{"compound": "Mg31SnTe24S8", "space_group": "Cmm2", "method": "HSEsol", "computed band-gap energy (incl. SOC) [eV]": 2.42, "volumetric mass density [g cm⁻³]": 3.59, "E_compound − E_competing phases [meV per atom]": 57}
{"compound": "Ru2NbGe", "space_group": "#139", "method": "r²SCAN", "formation energy per atom [eV/atom]": -0.37}
{"compound": "RbSrCl3", "space_group": "#62", "method": "r²SCAN", "volume [A^3/atom]": 33.5}
{"compound": "KBa5SiAsO2", "space_group": "#26", "method": "r²SCAN+rVV10", "net magnetic moment μ [μB per atom]": 0.00}
{"compound": "TiRh2Zn", "space_group": "#225", "method": "r²SCAN", "formation energy per atom [eV/atom]": -0.86}
{"compound": "InCl", "space_group": "#63", "measured": "InCl (P213): volume 29.56 Å³/atom (diffraction)", "method": "optB86b-vdW", "volume [A^3/atom]": 28.8}
{"compound": "Ga4Ge3O12", "space_group": "#62", "method": "HSE06 with spin-orbit coupling where it matters, at 300 K", "density of states effective mass for electrons mde with the HSE06 hybrid functional [m_0]": 0.32}
{"compound": "Ga2AsTe", "space_group": "#164", "method": "HSE06", "computed minimum direct band gap [eV]": 1.38, "computed band-gap energy (incl. SOC) [eV]": 0.85}
{"compound": "CdP2H", "space_group": "#14", "method": "r²SCAN", "net magnetic moment μ [μB per atom]": 0.00}
{"compound": "K15MgIn15SnO32", "space_group": "#8", "method": "r²SCAN", "computed bandgap energy [eV]": 2.43}
{"compound": "NiN2", "space_group": "#58", "method": "r²SCAN", "remark": "the magnetic order is undecided", "net magnetic moment μ [μB per atom]": 0.06}
{"compound": "H6Si2C2O3", "space_group": "#150", "method": "HSE06+D3", "net magnetic moment μ [μB per atom]": 0.00}
{"compound": "Ru2Pt", "space_group": "R-3m", "method": "r²SCAN", "modulus of rigidity [GPa]": 133, "modulus of elasticity [GPa]": 348}
{"compound": "K3ScBr6", "space_group": "#14", "method": "r²SCAN+rVV10", "computed bandgap energy [eV]": 3.79}
{"compound": "YNiGe", "space_group": "#62", "method": "r²SCAN", "compression modulus [GPa]": 112}
{"compound": "CaPbMgTe3", "space_group": "#156", "system": "point defect H_i", "method": "the study of a defect (r²SCAN+rVV10, against HSE06's band edges)", "defect formation energy at mid-gap under the most favorable growth conditions [eV]": 1.73}